Compound; Space group; System; expt.; Functional; Remark; Result
TaS2H; R3m; -; -; r2SCAN+D3(BJ); -; hole conductivity effective mass (directional harmonic mean) 0.869 m₀
Cd6Se5Te; P31m; -; -; bond-order (force field); without LO-TO splitting; highest Γ-point phonon frequency 226 1/cm
InPdPt; C2/m; (010) facet, 6.2 Å film; -; r2SCAN+SOC; -; DOS near EF (about ±0.2 eV) 0.493 states/eV per atom
Mo3CrC2N2; P3m1; (11-20) facet, 5.6 Å film; -; r2SCAN+rVV10; -; calculated band gap 0.00 eV
Mg2CdZn2O5; C2; neutral Mg vacancy, 30-atom cell, from the pure elements; -; BLYP; doubtful: it includes the strain energy of another functional's geometry; defect formation enthalpy ΔHf 8.62 eV
KAs; P212121; (001) surface, 11.5 Å film; -; HSE06; -; calculated band gap 1.33 eV
MoTiV2S8; Pmm2; -; -; MGGAC; -; "DOS near EF (about ±0.4 eV) 0.353 states/eV per atom; spin polarization around the Fermi energy 23.49 %; largest atomic spin magnetic moment 0.948 μB"
NaBiTi2O6; P4mm; -; NaBiTi2O6 (alloy, R3c): band gap 3.26 eV (diffuse reflectance); DD-r2SCANH; -; "calculated largest spacing between adjacent energy levels near the Fermi level 4.453 eV; calculated energy of the lowest unoccupied state relative to the highest occupied state 4.453 eV"